Calculations on GaTaTe₄ (space group Cmc2₁) with HSE06+D3 yield a theoretical electronic band gap of 0.00 eV.
Measurements on CdCl2 (R-3m) find a band gap of 6.4 eV (single crystal, near-normal-incidence reflectance). Calculations on cadmium chloride (space group R3̄m) with HSE06 yield a theoretical electronic band gap of 4.93 eV.
With HSE06, we obtain for CuAt (space group F4̄3m) a theoretical electronic band gap of 1.35 eV.
Calculations on Ba₃ZrTi₂O₉ (space group Cm) with HSE06 yield a theoretical electronic band gap of 3.70 eV.